Computed values

Within r²SCAN+U, rhombohedral VTcF6 (R-3, #148) is found to have an average volume per atom of 13 Å³/atom.
rhombohedral Gd2Pt17 (R-3m, #166) was studied in PBE, where its average volume per atom equals 18 Å³/atom.
Within HSEsol, hexagonal Rb2Pt3Se4 (P6/mmm, #191) is found to have an average volume per atom of 53 Å³/atom.
Within r²SCAN+rVV10, CaPd3As2 (P6/mmm) is found to have an average volume per atom of 18 Å³/atom.
tetragonal CuCo3S4 (I-42m, #121) was studied in r2SCAN, where its average volume per atom equals 17 Å³/atom.
NaMo2OF5 (C2) was studied in r2SCAN, where its average volume per atom equals 14 Å³/atom.
tetragonal RbCa2H5 (I4/mcm, #140) was studied in r2SCAN, where its average volume per atom equals 17 Å³/atom.
Within r²SCAN+rVV10, hexagonal BiBO3 (bismuth orthoborate) (P6_322, #182) is found to have an average volume per atom of 13 Å³/atom. In the lab, BiBO3 (P21/c) shows a volume of 13.07 Å³/atom (diffraction).
K2FeF4 (I4/mmm) was studied in r²SCAN+U+rVV10, where its average volume per atom equals 16 Å³/atom.
Within r2SCAN, hexagonal Mg2PtSi (P6_3/mmc, #194) is found to have an average volume per atom of 17 Å³/atom. Measurements on it find a volume of 16.73 Å³/atom (diffraction).
tetragonal Sr2MgMn2Bi2O2 (I4/mmm, #139) was studied in r2SCAN, where its average volume per atom equals 21 Å³/atom.
Within r2SCAN, orthorhombic Rb2RhH5 (Cmcm, #63) is found to have an average volume per atom of 20 Å³/atom.
rhombohedral Sb4Te3 (R-3m, #166) was studied in r²SCAN+rVV10, where its average volume per atom equals 32 Å³/atom.
Within r2SCAN, orthorhombic Ba2Fe2O5 (dibarium ferrite) (Imma, #74) is found to have an average volume per atom of 15 Å³/atom.
Within r²SCAN+U, GaV5O10 (P-1) is found to have an average volume per atom of 10 Å³/atom.
orthorhombic CuSiNS (Pca2_1, #29) was studied in PBE, where its average volume per atom equals 15 Å³/atom.
tetragonal Ag7Fe2O2Cl9 (I4/mmm, #139) was studied in r2SCAN, where its average volume per atom equals 21 Å³/atom.
rhombohedral KScSe2 (R-3m, #166) was studied in r2SCAN, where its average volume per atom equals 26 Å³/atom.
Within r2SCAN, LaBiSb4 (P21/m) is found to have an average volume per atom of 33 Å³/atom.
Within r²SCAN+rVV10, orthorhombic CsAuS (Cmcm, #63) is found to have an average volume per atom of 32 Å³/atom.
Within r2SCAN, orthorhombic EuYCo2O6 (Pmc2_1, #26) is found to have an average volume per atom of 10 Å³/atom.
monoclinic Lu2NbO5(OH) (Pc, #7) was studied in r2SCAN, where its average volume per atom equals 11 Å³/atom.
NaV4O10 (P21/m) was studied in r²SCAN+U, where its average volume per atom equals 13 Å³/atom.
cubic K2NaWF6 (Fm-3m, #225) was studied in r2SCAN, where its average volume per atom equals 15 Å³/atom.
orthorhombic K2SnSe2 (Pnma, #62) was studied in r2SCAN, where its average volume per atom equals 35 Å³/atom.
Within r²SCAN+rVV10, trigonal CuPtTe2Cl (P3m1, #156) is found to have an average volume per atom of 24 Å³/atom.
orthorhombic Th(PO4)I (Pca2_1, #29) was studied in r²SCAN+rVV10, where its average volume per atom equals 20 Å³/atom.
Within r2SCAN, HgPdF4 (P4/mbm) is found to have an average volume per atom of 14 Å³/atom.
Within PBE, Zr2TiAl4Si3 (Cmmm) is found to have an average volume per atom of 17 Å³/atom.
rhombohedral Bi2Sb2Te3Se3 (R-3m, #166) was studied in r²SCAN+D4, where its average volume per atom equals 31 Å³/atom.
Within r2SCAN, CuSCN (P63mc) is found to have an average volume per atom of 17 Å³/atom. Experiment gives CuSCN (Pbca) a volume of 16.53 Å³/atom (diffraction).
Within r2SCAN, hexagonal Cs2OsO5 (P6_3/mmc, #194) is found to have an average volume per atom of 22 Å³/atom.